Calculated properties

formula  space group  system  theory  remark  result  experiment
Al₂CS  P3̄m1  -  HSE06  -  calculated minimum direct energy gap 4.07 eV  -
Y₅AlTe₄  I4/m  -  r2SCAN+rVV10  -  shear modulus G 36 GPa; elastic modulus (E) 91 GPa  -
LaOS  Cmce  (310) surface  r²SCAN  -  E_surf 0.81 J/m^2  -
CuGaTe₂  I4̄2d  temperature: 300  Boltzmann equation in PET-MAD, on a structure that the potential relaxed and DFT didn't  -  directionally averaged lattice contribution to the thermal conductivity at 300 K (MLFF + BTE) 12.10 W m-1 K-1; κ_L along the highest-κ_L direction (BTE, MLIP, 300 K) 12.19 W m-1 K-1; lattice thermal conductivity along the least conductive direction at 300 K (BTE, machine-learned potential) 11.94 W m-1 K-1; anisotropy factor κ_lat(max)/κ_lat(min) at T = 300 K from the BTE with MLIP force constants 1.02; mean lattice contribution to the thermal conductivity at 300 K with all elements monoisotopic (Boltzmann equation, machine-learnt potential) 12.37 W m-1 K-1; mean ratio of phonon linewidth to phonon frequency at 300 K from the Boltzmann equation with MLIP force constants 0.97 %  thermal conductivity = 8 W/(m K) (polycrystal, 295 K, laser flash with Dulong-Petit heat capacity)
Ag₂InGaTe₄  I4̄  -  HSE06+D3  -  calculated minimum direct energy gap 1.27 eV; calculated fundamental gap including spin–orbit effects 1.03 eV; crystal density 6.15 g cm⁻³; energy above the convex hull of competing phases 2 meV/atom  AgGa0.5In0.5Te2 (alloy, I-42d): band gap = 1.14 eV (film, optical absorption), band gap = 1.16 eV (film, 295 K, optical absorption edge)
CuAlTe2  I-42d  -  AMSET without the carriers' screening of phonons (r2SCAN's bands fitted to HSE06's, with spin-orbit coupling)  -  relative contribution of polar optical phonons to electron scattering in the pure crystal at 300 K 91 %; AMSET peak σS² along the most favourable axis divided by σS² along the least favourable axis at equal n-type doping and 300 K 1.2; n-type PF_max at 300 K (AMSET, best axis) 36.2 μW/(cm K²); AMSET n-type conductivity at 300 K for n = 10¹⁹ cm⁻³ 371 S/cm; electron drift mobility μ computed using AMSET at a carrier density of 10¹⁹ cm⁻³ and 300 K 231 cm²/(V s)  -
YCuSi₂  Cmcm  -  anisotropic Eliashberg theory in r2SCAN  -  T_c (anisotropic Eliashberg, r2SCAN, any SOC correction included) 0.0 K  -
(331) Sc₂RuIr surface  Fm3̄m  -  r²SCAN  -  E_surf 2.34 J/m^2  -
Ti8Nb  P6/mmm  element: Nb  GGA-PBEsol  -  main component V_zz of the niobium EFG tensor 0.13 10²¹ V/m²; field-gradient asymmetry (V_xx − V_yy)/V_zz at the Nb nucleus 0.00; quadrupole coupling of ⁹³Nb 0.99 MHz; highest nuclear quadrupole resonance frequency of ⁹³Nb 0.17 MHz  -
ScCrC₂  Pmmn  -  r²SCAN  the magnetic order is undecided  magnetic moment 0.28 Bohr magnetons per atom  -
Y₃Th₂  R3̄m  -  optB86b-vdW  -  calculated energy band gap 0.00 eV  -
CuAu-I ordered InGaAs₂  P4̄m2  -  B3LYP  -  cell volume per atom 26.8 Å^3/atom  -
Hf6O  R-3  -  r²SCAN  -  formation enthalpy -0.87 eV/atom  -
Cd3V2O8  Cmce  -  HSE06  -  calculated minimum direct energy gap 4.51 eV; crystal density 5.40 g cm⁻³; energy above the convex hull of competing phases 11 meV/atom  -
Zr2TlN  P63/mmc  -  HSE06  -  crystal density 9.52 g cm⁻³; energy above the convex hull of competing phases -31 meV/atom  density = 9.6 g/cm³ (M2AX (211 MAX phase), theoretical density from lattice parameters)
TlNi3O6  C2/m  -  r²SCAN  -  crystal density 6.77 g cm⁻³; cohesive energy 4.27 eV/atom  -
Dy5Mg2  I4/mmm  -  r²SCAN  -  cell volume per atom 29.3 Å^3/atom  -
Gd₂Mo₂O₇  I4₁/a  -  HSE06, on the structure from r2SCAN+U  -  high-frequency dielectric constant 5.98  -
(031) TbDy₂Ru surface  Pnma  -  r²SCAN  -  E_surf 1.08 J/m^2  -
(101) Hg₂BeTe₃ surface  Cc  -  r2SCAN+rVV10  -  E_surf 0.33 J/m^2  -
BaAgGe  Imm2  -  r²SCAN  -  λ × mean-squared phonon energy from r2SCAN (SOC correction included, if any) 28 meV²; ω_log 10.0 meV  -
RbZn₄P₃  P4/mmm  -  HSE06  -  magnetic moment 0.00 Bohr magnetons per atom  -
NaPd₃Si₂  Imm2  -  r²SCAN  -  crystal density 6.76 g cm⁻³; energy above the convex hull of competing phases -68 meV/atom; cohesive energy 4.42 eV/atom; D(E_F) 0.20 per eV per atom  density = 6.68 g/cm³ (orthorhombic, directly measured, not X-ray density)
Sr2La2O5  Cmce  -  GGA-PBEsol  -  crystal density 6.34 g cm⁻³; energy above the convex hull of competing phases 56 meV/atom  -